DFT results

| Formula | Symmetry | Case | Functional | Remark | Result | experimental value |
|---|---|---|---|---|---|---|
| rhombohedral perovskite CsGeCl3 | - | - | GW (G0W0@LDA) | - | calculated band gap 3.70 eV | - |
| PbGe15 | P3m1 | - | GFN1-xTB (tight binding) | - | volume 25.3 Å³ per atom | - |
| In2TeSe | Cm | - | optB88-vdW | - | formation energy -0.43 eV per atom | - |
| cubic Ca3PCl3 | - | - | SevenNet-0 (machine-learned potential) | - | volume 26.8 Å³ per atom | volume 26.22 Å³/atom (diffraction) |
| rhombohedral TiTa3NbC5 | R3m, rhombohedral | -3% uniaxial strain along [0001] | DFT (PBEsol) | - | mean transverse strain 0.814 % | - |
| WMoTe4 | C2/m | +1.5% uniaxial strain along [010] | rev-vdW-DF2 | - | longest distance from W to its first shell of neighbours 2.744 Å; mean transverse strain -0.327 % | - |
| W2NbAl9 | P-1 | - | r2SCAN meta-GGA | - | volume 15.2 Å³ per atom | - |
| NaAsSeTe | R3m | - | DFT (PBE) | - | mean electron effective mass 0.13 electron masses | - |
| Nb2Mo4IrPt | Pm | - | PW91 | - | volume 16.3 Å³ per atom | - |
| rhombohedral MgCdS2 | R3m, rhombohedral | -1% biaxial strain in the (0001) plane | RPBE | - | volume 25.4 Å³ per atom | - |
| hexagonal MoSSe | P63mc, hexagonal | - | PBE+D3(BJ) | - | volume 18.4 Å³ per atom | - |
| rhombohedral CuAlC2O6 | R-3, rhombohedral | -1.5% biaxial strain in the (0001) plane | r2SCAN meta-GGA | - | energy relative to the unstrained cell 3.896 meV/atom; mean in-plane stress, positive in tension -4.626 GPa | - |
| orthorhombic Ti3Sn | Cmcm, orthorhombic | - | DFT-LDA | - | calculated band gap 0.00 eV | - |
| LiMgSn | P63/mmc | on the lattice of LiHgSn | DFT (PBE) | doubtful | density of states within about 0.2 eV of the Fermi level 0.378 states/eV per atom | - |
| orthorhombic V4Sb2O9 | Pbam, orthorhombic | - | PBE+U | - | largest spin moment on one atom 1.910 μB | - |
| A15 V3Si | Pm-3n, cubic | +1% biaxial strain in the (001) plane | DFT (PBE) | - | density 5.726 g/cm³; mean distance to the nearest neighbour 2.402 Å; shortest distance from V to its first shell of neighbours 2.326 Å; longest distance from V to its first shell of neighbours 2.908 Å; strain normal to the (001) plane -1.088 % | unstrained V3Si (Pm-3n): density 5.74 g/cm³ (specific gravity) |
| orthorhombic Ni | Cmcm, orthorhombic | - | rSCAN | - | density of states at the Fermi level 1.428 states/eV per atom; mean Fermi velocity 2.640 10⁵ m/s; spin polarisation near the Fermi level -78.49 %; largest spin moment on one atom 0.726 μB | Ni (fcc, Fm-3m): ordered moment 0.6 μB (for Ni, 0 K, neutron diffraction) |
| trigonal ScInGa2O6 | P-3m1, trigonal | -3% biaxial strain in the (10-10) plane | HSE06 hybrid DFT | - | calculated band gap 3.96 eV | - |
| Hf2NS | P4/mmm | - | DFT (PBEsol) | - | formation energy -1.36 eV per atom | - |
| Y4As2Te3 | P-43m | - | PET-MAD-S 1.6 (machine-learned potential) | - | lowest optical phonon at the zone centre (negative if imaginary) 25.36 cm⁻¹ | - |
| NaBaBi | P-62m | +2.25% biaxial strain in the (0001) plane, other dimensions held | PBE+D3(BJ) | - | calculated smallest direct gap 0.236 eV | - |
| monoclinic HfSi2GeO8 | Cm, monoclinic | - | DFT (PBE) | - | mean distance from the Si site to its 6 nearest neighbours 1.835 Å | - |
| trigonal Pt3Ir5Si4 | P3m1, trigonal | - | DFT (PBEsol) | - | density 15.89 g/cm³; mean distance to the nearest neighbour 2.428 Å; lattice constant a 4.008 Å; lattice constant c 12.46 Å; mean distance from the Ir site to its first shell of neighbours 2.740 Å | - |
| MoTe2 | - | freestanding sheet, +2.4% uniaxial strain along a shortest lattice vector | DFT (PBE) | - | energy relative to the unstrained cell 5.025 meV/atom; uniaxial stress, positive in tension 1.670 N/m | - |